Computed values

* ordered In<sub>0.4</sub>Al<sub>0.6</sub>As (R3m, No. 160): r²SCAN+D3(BJ) mean atomic volume 25 Å^3/atom
* NiCuSn<sub>8</sub> (C222, No. 21): SevenNet-l3i5 (machine-learned potential) K<sub>0</sub> 50 GPa
* CdHgSeTe (R3m), +2% biaxial strain in the (0001) plane: PBEsol+D3(BJ) theoretical band-gap energy 0.0 eV
* ordered Ba<sub>0.5</sub>Ca<sub>0.5</sub>RuO<sub>3</sub> (Imm2, No. 44): r2SCAN (remark: doubtful: it includes the strain energy of another functional's geometry) formation enthalpy -2.0 eV atom⁻¹
* RbO3Cl (R3m): GW (G₀W₀@PBE) theoretical direct gap E<sub>g</sub>,dir 8.778 eV
* CaTaCo<sub>5</sub>Ni<sub>5</sub> (Cmm2, No. 35): PBE net spin moment 0.6 μB per atom
* ordered MgSn<sub>0.5</sub>Si<sub>0.5</sub>As<sub>2</sub> (I-4, No. 82), -3% biaxial strain in the (110) plane, other dimensions held: PBEsol theoretical band-gap energy 1.2 eV
* TaNbN2 (Pmm2), at 6 GPa: PBEsol electronic DOS in a window of about ±0.2 eV centered on the Fermi energy 0.068 states/eV per atom
* SiO2 (P6222): SevenNet-l3i5 (machine-learned potential) ΔE relative to I-4m2 -17.84 meV atom⁻¹
* Nb<sub>2</sub>O<sub>3</sub>Se (P3m1, No. 156), +3% biaxial strain in the (0001) plane: r2SCAN electronic DOS in a window of about ±0.2 eV centered on the Fermi energy 0.972 states/eV per atom
* FeTe, sheet: HSE06 (remark: doubtful: this k-mesh is coarse for a metal) electron work function 4.9 eV
* InBiSe (P3m1, No. 156): PBE+D3 theoretical band-gap energy 0.0 eV
* ordered SnGe<sub>0.5</sub>Si<sub>1.5</sub>N<sub>4</sub> (Pm, No. 6), -3% biaxial strain in the (001) plane: MACE-MPA-0 (machine-learned potential) mean atomic volume 12 Å^3/atom
* sulvanite-type copper tantalum selenide, +2.4% uniaxial strain along [111]: PBEsol min. optical phonon freq. at Γ (imag. as negative) 74.59 cm^-1, mean high-frequency relative permittivity 7.425, mean long-wavelength refractive index 2.725, birefringence Δn (n<sub>e</sub> − n<sub>o</sub>) 0.024
* Mn2MgB2 (Cmmm): LDA electronic DOS in a window of about ±0.2 eV centered on the Fermi energy 0.652 states/eV per atom
* Zr<sub>4</sub>Cr<sub>3</sub>N<sub>7</sub> (C2/m, No. 12), -3% uniaxial strain along [100], other dimensions held: LDA electronic DOS in a window of about ±0.4 eV centered on the Fermi energy 0.333 states/eV per atom, spin polarization around the Fermi energy 0.21 %, largest single-site spin moment (m<sub>max</sub>) 2.691 μ_B
* gamma′-trinickel aluminide (Pm-3m, No. 221): PBEsol mean atomic volume 11 Å^3/atom
* WVSSe<sub>3</sub>, 2D slab: RPBE+SOC electronic DOS in a window of about ±0.2 eV centered on the Fermi energy 0.641 states/eV per atom
* ScAgI4 (P2/m): PET-OMat-S+D3(BJ) (machine-learned potential) (remark: without LO-TO splitting) highest phonon wavenumber at q = 0 (without LO–TO splitting) 232 cm^-1
* CdSn<sub>5</sub>S<sub>6</sub> (Pm, No. 6), +1.5% biaxial strain in the (010) plane, other dimensions held: r²SCAN+rVV10 harmonic mean of the directional hole effective masses 0.400 m_e, E(ε) − E(0) 2.075 meV atom⁻¹, average of the two in-plane principal stresses (tension taken as positive) 0.891 GPa
* Sr<sub>2</sub>CaTi<sub>3</sub>O<sub>9</sub> (Cmmm, No. 65), +1% uniaxial strain along [010]: LDA a-axis length 5.422 Å, b lattice parameter 16.46 Å, lattice parameter c 3.837 Å, mass per unit volume 4.875 g/cm3, average nearest-neighbor distance ⟨d<sub>NN</sub>⟩ 2.081 Å, minimum first-shell distance around Ca 2.707 Å
* Al<sub>3</sub>PAsSb (P3m1, No. 156), +1.5% shear strain between [0001] and [11-20]: PBE0@PBE theoretical direct gap E<sub>g</sub>,dir 2.059 eV
* Bi<sub>2</sub>Te<sub>3</sub> (bismuth(III) telluride) (R-3m, No. 166), -1.6% biaxial strain in the (0001) plane: PET-OMAD-S+D3(BJ) (machine-learned potential) E(ε) − E(0) 2.450 meV atom⁻¹, average of the two in-plane principal stresses (tension taken as positive) -0.824 GPa
* InGaAl2N4 (Cm), +1.5% uniaxial strain along [001]: PET-MAD-S 1.6 (machine-learned potential) E(ε) − E(0) 2.298 meV atom⁻¹, σ<sub>uniaxial</sub> (tensile > 0) 4.122 GPa
* GeBi2Te4 (R-3m): HSE06 theoretical direct gap E<sub>g</sub>,dir 0.927 eV; vs measured: optical gap 0.23 eV (298 K)
* MgTiO<sub>3</sub> (magnesium metatitanate) (R3m, No. 160): PBEsol (remark: without LO-TO splitting) highest phonon wavenumber at q = 0 (without LO–TO splitting) 719 cm^-1; vs measured: MgTiO3 (R-3): highest zone-centre phonon 714 cm⁻¹ (powder, 293 K, Raman spectroscopy)
* TaNbC2 (Fd-3m): PBE electronic DOS in a window of about ±0.4 eV centered on the Fermi energy 0.339 states/eV per atom, relative energy vs. R-3m ordering -0.051 meV atom⁻¹
* ordered FeGe<sub>0.25</sub>Si<sub>0.75</sub> (R3, No. 146), +2% biaxial strain in the (0001) plane: PET-OMat-S (machine-learned potential) E(ε) − E(0) 11.05 meV atom⁻¹, average of the two in-plane principal stresses (tension taken as positive) 7.494 GPa
* S (sulphur) (P3<sub>2</sub>21, No. 154): r²SCAN+D3(BJ) m<sub>e</sub>* 0.64 m_e
* SrZrO3 (Pm-3m), on the lattice of SrTiO3: PBEsol (remark: without LO-TO splitting) highest phonon wavenumber at q = 0 (without LO–TO splitting) 839 cm^-1
* Fe2Co3Pt3 (P-4m2), +1.6% biaxial strain in the (001) plane, other dimensions held: PBE average nearest-neighbor distance ⟨d<sub>NN</sub>⟩ 2.632 Å, minimum first-shell distance around Fe 2.613 Å, first-shell Fe bond distance (max.) 2.726 Å
* cubic niobium mononitride: r2SCAN elastic stiffness constant C<sub>33</sub> 654.1 GPa, elastic stiffness constant C<sub>44</sub> 80.84 GPa, Poisson's ratio (Voigt–Reuss–Hill average) 0.321, longitudinal sound speed in the polycrystalline material 7.777 km/s, transverse elastic wave velocity in the polycrystal 3.995 km/s, Debye temperature from elastic constants 603.9 K; vs measured: C44 117 GPa (295 K, neutron scattering), Poisson's ratio 0.26 (sound velocity), Debye temperature 363 K (calorimetric, heat capacity); NbN (hexagonal epsilon-NbN, P63/mmc): longitudinal speed of sound 8.77 km/s (ceramic, 300 K, ultrasonic interferometry), transverse speed of sound 4.91 km/s (ceramic, 300 K, ultrasonic interferometry)